Computed values

With HSE06, we obtain for ZrTi2MoZn2 (Cmmm) (+1.5% uniaxial strain along [001]) a volume of 16.7 Å³/atom. Calculations on Ba3GeAlSn2 (Imm2, no. 44) (-4.5% axial strain in the [100] direction) with HSE06 yield a theoretical band gap of 0.00 eV. Calculations on C5H11NO5 (Cc, no. 9) with r2SCAN+D3(BJ) yield a volume of 8.0 Å³/atom. As measured, it has a volume of 8.36 Å³/atom (122 K, diffraction). With MACE-MPA-0 (machine-learned potential), we obtain for Co2PuSi2 (Fmmm, no. 69) (+1.5% axial strain in the [100] direction) a volume of 15.2 Å³/atom. With HSE06, we obtain for Al2Au3PdZr2 (P3m1, no. 156) a formation energy of -0.71 eV/atom. With WC, we obtain for Mn3Si4 (I4/mmm, no. 139) (non-spin-polarized) a density of states within about 0.4 eV of the Fermi level of 0.629 states/eV per atom. With PET-OMat-S (machine-learned potential), we obtain for WPd12 (Im-3) (remark: without LO-TO splitting) a highest zone-center phonon frequency of 217 cm-1. With PBEsol+DMFT, we obtain for L12 GaFe3 (uniaxially strained by +1.5% along [111], zero transverse strain) a largest lasting moment of a d shell in the paramagnet of 1.692 μB and a largest instantaneous moment of a d shell of 2.279 μB. With optPBE-vdW, we obtain for Pd4Cd3Al (I4/mmm) a formation energy of -0.48 eV/atom. Calculations on Ag2ZnSiS4 (Pc) (+0.5% uniaxial strain along [001]) with PBEsol yield a hole mass (harmonic mean over directions) of 0.788 m_e, an energy relative to the unstrained cell of 0.082 meV/atom and a uniaxial stress, positive in tension of 0.287 GPa. Calculations on a 2D form of SnGeS3 with r2SCAN yield a theoretical smallest direct gap of 2.404 eV. Calculations on TaNi2ScO6 (R3, no. 146) with HSE12s yield a volume of 10.7 Å³/atom. With PBEsol, we obtain for Cu2Ag2EuSrGe4 (C222, no. 21) a formation energy of -0.40 eV/atom. Calculations on V6WFe (Amm2) (-0.5% biaxial strain in the (001) plane) with PBEsol yield a volume of 12.8 Å³/atom. With rev-vdW-DF2, we obtain for InZnCe (P63/mmc, no. 194) ((11-20) plane strained biaxially by +2.25%) a net magnetic moment of 0.30 μB/atom. Calculations on CuNiCo5 (I4mm, no. 107) with BEEF-vdW (remark: doubtful: it includes the strain energy of another functional's geometry) yield a formation energy of 0.08 eV/atom. Calculations on ordered Hf0.5Ti0.5ZrCoSi3 (Cm, no. 8) with LDA yield a density of states within about 0.4 eV of the Fermi level of 0.724 states/eV per atom. With PBEsol, we obtain for BaTiPb2O6 (F-43m) (remark: doubtful: two programs disagree under PBEsol) a hole mass (harmonic mean over directions) of 1.665 m_e. With HSE06, we obtain for ordered Ga0.375Al0.625P0.125As0.875 (Pm, no. 6) (+0.8% axial strain in the [001] direction) a volume of 22.6 Å³/atom. With r2SCAN+D3(BJ)-ATM, we obtain for Zn2CaCs2S4 (C2/m, no. 12) (+1% axial strain in the [010] direction) a volume of 26.4 Å³/atom. With PBEsol, we obtain for Fe5Te4 (I4/m, no. 87) a formation energy of -0.04 eV/atom. With r2SCAN, we obtain for HgAg2SiSeTe3 (P1, no. 1) a mean electron effective mass of 0.21 m_e. Calculations on Hf3ZrS4Se4 (P-3m1) (on the lattice of Hf3TiS4Se4) with LDA yield a theoretical band gap of 0.00 eV. Calculations on Ba2ZrGeO6 (P4/mmm) with HSE12s yield a theoretical band gap of 4.89 eV. With r2SCAN, we obtain for In4Sc5Ge (P4/mmm, no. 123) a volume of 21.7 Å³/atom. Calculations on ZnV2O4 (I41/amd) (+1% biaxial strain in the (100) plane) with BEEF-vdW yield a density of states within about 0.4 eV of the Fermi level of 0.598 states/eV per atom and a largest spin moment on one atom of 1.640 μB. Experimentally, unstrained ZnV2O4 (I41/amd) has an ordered moment of 0.65 μB (for V, 1.8 K, neutron powder diffraction). Calculations on Ti2TaMoGe2 (Pmc21) with OFR2 (remark: doubtful: it includes the strain energy of another functional's geometry) yield a formation energy of -0.53 eV/atom. With r2SCAN, we obtain for CaSb4 (P21/c, no. 14) a bulk modulus of 30 GPa. With PBEsol, we obtain for MgCuS2 (P3m1) a density of states within about 0.2 eV of the Fermi level of 0.621 states/eV per atom and a mean Fermi velocity of 2.992 10⁵ m/s. Calculations on C22H24Se4 (P-1, no. 2) with r2SCAN+rVV10 yield a hole mass (harmonic mean over directions) of 1.870 m_e. Calculations on lithium aluminate (P63/mmc, no. 194) with HSE06 yield a density of 2.831 g/cm³, a mean distance to the nearest neighbour of 1.791 Å, a lattice constant a of 2.862 Å, a lattice constant c of 10.90 Å and a mean distance from the Li site to its 2 nearest neighbours of 1.747 Å. In experiments on LiAlO2 (γ, P41212), the density is 2.61 g/cm³ (theoretical (X-ray) density, from crystallographic data). Calculations on PuIn3 (P4/mmm) with r2SCAN (remark: not the ground state) yield a net magnetic moment of 0.00 μB/atom.